{"formula": "Ca2CoCuN2", "sg": "Pmmm", "xc": "BLYP", "remark": "doubtful: it includes the strain energy of another functional's geometry", "formation energy from the elements [eV atom⁻¹]": -0.81}
{"formula": "Cu2GaAlS2Se2", "sg": "C2", "xc": "mBEEF", "remark": "doubtful: it includes the strain energy of another functional's geometry", "formation energy from the elements [eV atom⁻¹]": -0.69}
{"formula": "Ca2Ag2MnNi7", "sg": "Pm", "xc": "MS-PBEl", "remark": "doubtful: it includes the strain energy of another functional's geometry", "formation energy from the elements [eV atom⁻¹]": 0.00}
{"formula": "WCo7", "sg": "Fm-3m", "xc": "PBEsol", "formation energy from the elements [eV atom⁻¹]": 0.04}
{"formula": "FrKNaP", "sg": "P-3m1", "xc": "PET-MAD-S 1.6 (machine-learned potential)", "formation energy from the elements [eV atom⁻¹]": -0.39}
{"formula": "Ag2AlBiO4", "sg": "P2/m", "xc": "HSE06", "formation energy from the elements [eV atom⁻¹]": -1.20}
{"formula": "Cu7Au", "sg": "P-6m2", "xc": "SevenNet-l3i5 (machine-learned potential)", "formation energy from the elements [eV atom⁻¹]": 0.00}
{"formula": "Bi8SeS5Te6", "sg": "Pm", "xc": "r2SCAN+D3(BJ)", "formation energy from the elements [eV atom⁻¹]": -0.38}
{"formula": "C16H48Ge4In2P2", "sg": "P-1", "xc": "SOGGA", "remark": "doubtful: it includes the strain energy of another functional's geometry", "formation energy from the elements [eV atom⁻¹]": -0.13}
{"formula": "PtGe4", "sg": "P3121", "xc": "LDA", "remark": "doubtful: it includes the strain energy of another functional's geometry", "formation energy from the elements [eV atom⁻¹]": -0.15}
{"formula": "CsTlRuBr6", "sg": "P4/nmm", "xc": "r²SCAN", "formation energy from the elements [eV atom⁻¹]": -1.07}
{"formula": "Si4AsN3O2", "sg": "Cc", "case": "P1 order with 31% unlike pairs", "xc": "SCAN", "remark": "doubtful: it includes the strain energy of another functional's geometry", "formation energy from the elements [eV atom⁻¹]": -1.48}
{"formula": "MnSTe", "sg": "F-43m", "xc": "PET-OMat-S (machine-learned potential)", "formation energy from the elements [eV atom⁻¹]": -0.49}
{"formula": "MgZn4S2Se3", "sg": "R3m", "xc": "PBEsol", "formation energy from the elements [eV atom⁻¹]": -0.83}
{"formula": "Y3CoGaS7", "sg": "P63", "case": "FM spin arrangement", "xc": "PBEsol", "remark": "doubtful", "formation energy from the elements [eV atom⁻¹]": -1.55}
{"formula": "ordered Zr0.75Ti0.25S2", "sg": "Cmmm", "xc": "WC", "remark": "doubtful: it includes the strain energy of another functional's geometry", "formation energy from the elements [eV atom⁻¹]": -1.42}
{"formula": "Co2PtNi8", "sg": "C2/m", "xc": "r²SCAN", "formation energy from the elements [eV atom⁻¹]": -0.04}
{"formula": "Ca2HfO4", "sg": "I4/mmm", "xc": "r²SCAN", "formation energy from the elements [eV atom⁻¹]": -3.47}
{"formula": "hexagonal Mg2Ni", "measured": "formation enthalpy -39.57 kJ/mol (calorimetry)", "xc": "revTPSS", "remark": "doubtful: it includes the strain energy of another functional's geometry", "formation energy from the elements [eV atom⁻¹]": -0.10}
{"formula": "CaGe2O5", "sg": "P-1", "xc": "LDA", "remark": "doubtful: it includes the strain energy of another functional's geometry", "formation energy from the elements [eV atom⁻¹]": -2.44}
{"formula": "LiAg2MoO3F3", "sg": "R3", "xc": "PBEsol", "formation energy from the elements [eV atom⁻¹]": -1.77}
{"formula": "PbZn4Se5", "sg": "I-4m2", "xc": "PBEsol", "formation energy from the elements [eV atom⁻¹]": -0.55}
{"formula": "YLuH2O2S2", "sg": "Pm", "xc": "LAK", "remark": "doubtful: it includes the strain energy of another functional's geometry", "formation energy from the elements [eV atom⁻¹]": -2.29}
{"formula": "EuNi4Sb2", "sg": "I4/mcm", "xc": "r²SCAN", "formation energy from the elements [eV atom⁻¹]": -0.40}